First-principles data

SnAs2S6 [R3] by HSE06, with r2SCAN's spin-orbit correction -> computed cell absorber Eg 1.79 eV
ordered Mg0.5Hg0.5SnP2 [I-4] by HSE06, with r2SCAN's spin-orbit correction -> computed cell absorber Eg 1.33 eV
Ag2S3 [C2/c], light: 405, lifetime: 1, gap: HSE06, bands: semilocal by HSE06, with r2SCAN's spin-orbit correction (remark: relaxed again to a b axis 11% shorter than its try's) -> computed cell absorber Eg 2.20 eV
Cu2SiS3 [Cmc21] by HSE06, without spin-orbit coupling -> computed cell absorber Eg 2.38 eV; vs experimental value: Cu2SiS3 (Cc): band gap 2.56 eV (powder)
Cs2MoS4 [Pnma], light: 405, lifetime: 1, gap: G0W0, bands: semilocal by G₀W₀@r2SCAN, with r2SCAN's spin-orbit correction -> computed cell absorber Eg 3.36 eV
ordered CdTe0.8S0.2 [P3m1] by HSE06, with r2SCAN's spin-orbit correction -> computed cell absorber Eg 0.79 eV
Er3GaS6 [Cmc21] by HSE06, without spin-orbit coupling (remark: 4f levels left out) -> computed cell absorber Eg 3.10 eV; vs experimental value: band gap 3.08 eV (powder, optical absorption edge)
Ca3UAs4 [I4/mmm] by HSE06, with r2SCAN's spin-orbit correction -> computed cell absorber Eg 0.72 eV